{"compound": "aluminum monophosphide", "space_group": "P42/mnm", "system": "-3% uniaxial strain along [001]", "method": "HSE06", "calculated Eg [eV]": 2.47, "measured": "unstrained AlP (F-43m): band gap 2.45 eV (300 K, indirect absorption edge)"}
{"compound": "gallium sesquioxide", "space_group": "Pbcn", "system": "+2% uniaxial strain along [001], other dimensions held", "method": "HSE06", "mean nearest-neighbour distance [Å]": 1.942, "shortest O–neighbor distance in the first coordination shell [Å]": 1.940, "d_max from O to its first coordination shell [Å]": 2.122}